First-principles data

At the MS-PBEl level, Mo4C3Si (Pmm2) shows an E_f of 0.1 eV/atom.
At the HSE level, Cd2MgSe2Te (Imm2) shows an E_f of -0.9 eV/atom.
At the MACE-MPA-0 (machine-learned potential) level, Al3Cd3Sb3S2O (Cm) shows an E_f of -0.6 eV/atom.
According to optB88-vdW, Ca6La3SrBa2 (I4mm) (remark: doubtful: it relaxed to a cell whose proportions differ from the given one's by over 8%) has an E_f of 0.1 eV/atom.
According to HSE, Hf4O2AsTe (P-6m2) has an E_f of -1.3 eV/atom.
At the vdW-DF-C09 level, TiIrRuCu (Pmmm) shows an E_f of -0.4 eV/atom.
According to PET-OMAD-S+D3(BJ) (machine-learned potential), YHTe2 (P2_1/m) has an E_f of -0.8 eV/atom.
According to HSE, PdTa (Pmma) has an E_f of -0.3 eV/atom.
At the r²SCAN level, MoZr3Si2Ge2 (Pmm2) shows an E_f of -0.4 eV/atom.
According to TM, GaFeCo2 (P4/mmm) has an E_f of -0.3 eV/atom. As measured, GaFeCo2 (Fm-3m) has a formation enthalpy of -103.2 kJ/mol, or -0.2674 eV/atom (powder, 298 K, high-temperature direct synthesis calorimetry).
According to HSE, RuLi (P-6m2) (remark: doubtful: it includes the strain energy of another functional's geometry) has an E_f of 0.2 eV/atom.
According to GGA-PBEsol, Zn2PdNiRh2Ca4 (Cm) has an E_f of -0.4 eV/atom.
At the GGA-PBEsol level, CoSi (C2/m) shows an E_f of -0.6 eV/atom. Experiment gives CoSi (FeSi type, P213) a formation enthalpy of -24 kcal/mol.
According to LDA, Sc2MoB6 (P6/mmm) has an E_f of -0.9 eV/atom.
According to rVV10, ZrHfGeS6 (P3m1) has an E_f of -1.2 eV/atom.
According to r²SCAN+D3(BJ), Ba4Cl3FAt4 (I-42m) has an E_f of -2.7 eV/atom.
According to PET-MAD-S 1.6 (machine-learned potential), InPtSi (F-43m) has an E_f of -0.4 eV/atom.
At the TM level, Sc3As2S (P-3m1) shows an E_f of -1.6 eV/atom.
At the r²SCAN+SOC level, Au2RhY (I4/mmm) (remark: doubtful: it includes the strain energy of another functional's geometry) shows an E_f of -0.7 eV/atom.
According to HSE, In2TaF8 (C2/m) (remark: doubtful: it includes the strain energy of another functional's geometry) has an E_f of -2.7 eV/atom.
According to MS2, Ag2CaSe2 (I4/mmm) has an E_f of -0.7 eV/atom.
According to GGA-PBEsol, SnNiO3 (R3c) (remark: not the ground state) has an E_f of -1.3 eV/atom.
At the GGA-PBEsol level, AlV (P2_1/m) shows an E_f of -0.2 eV/atom.
According to rev-vdW-DF2, ordered W0.5Mo0.5Ge2 (C2/m) (remark: doubtful: it includes the strain energy of another functional's geometry) has an E_f of 0.0 eV/atom.
At the WC level, TiNaKF6 (P312) shows an E_f of -3.2 eV/atom.
At the vdW-DF3-opt1 level, HfPt3S3Se5 (Pm) shows an E_f of -0.7 eV/atom.
According to GGA-PBEsol, ZnPt4 (I4/m) has an E_f of -0.2 eV/atom.
At the r²SCAN level, SnMg2O4 (Pbam) shows an E_f of -2.5 eV/atom.
According to HSE, ZnAs2 (Pna2_1) has an E_f of -0.2 eV/atom. In the lab, ZnAs2 (P21/c) shows a formation enthalpy of -73.61 kJ/mol (emf of a molten-salt cell).
According to r²SCAN, As2S2Se (Pnnm) has an E_f of 0.0 eV/atom.
According to GGA-PBEsol, Ti3TaC2 (Pm) has an E_f of -0.7 eV/atom.
At the SCAN+rVV10 level, Al3NiPtCoZr3 (P-6) (remark: doubtful: it includes the strain energy of another functional's geometry) shows an E_f of -0.9 eV/atom.